Computed values

DFT (PBEsol) run on CoB in Pnma, -0.75% biaxial strain in the (100) plane finished: cell volume per atom = 7.5 A^3/atom [experiment: unstrained CoB (Pnma): volume = 7.86 Å³/atom (diffraction)]
PET-OMat-S (machine-learned potential) run on Co3AgPt2Sb6 in R-3, No. 148 finished: cell volume per atom = 19.3 A^3/atom
BEEF-vdW run on PbSi6CGe6 in Cm, No. 8 finished: cell volume per atom = 21.1 A^3/atom
r2SCAN meta-GGA run on CuSn2Te3 in Immm, +1.2% uniaxial strain along [100] finished: cell volume per atom = 27.8 A^3/atom
PET-MAD-S 1.6 (machine-learned potential) run on BaSnBi2 in Cmcm finished: cell volume per atom = 35.4 A^3/atom
Stillinger-Weber (force field) run on CdZn6Te7 in R3m finished: cell volume per atom = 29.1 A^3/atom
r2SCAN meta-GGA run on RaMoF6 in R-3m, No. 166, +2% biaxial strain in the (11-20) plane finished: cell volume per atom = 16.1 A^3/atom
MACE-MPA-0 (machine-learned potential) run on Co2WAl3 in P-4m2, No. 115 finished: cell volume per atom = 15.2 A^3/atom
HSE06 hybrid DFT run on ordered TiIn0.5Al0.5 in P4/mmm, No. 123, -1.6% biaxial strain in the (100) plane finished: cell volume per atom = 17.0 A^3/atom
DFT (PBEsol) run on CrB-type VB, -1.5% uniaxial strain along [010] finished: cell volume per atom = 8.8 A^3/atom [experiment: unstrained VB (Cmcm): volume = 9.16 Å³/atom (295 K, diffraction)]
SevenNet-0 (machine-learned potential) run on Ruddlesden-Popper Sr2HfO4 in I4/mmm finished: cell volume per atom = 15.5 A^3/atom
r2SCAN meta-GGA run on Pt2Mo-type VNi2 in Immm finished: cell volume per atom = 11.1 A^3/atom [experiment: volume = 11.57 Å³/atom (diffraction)]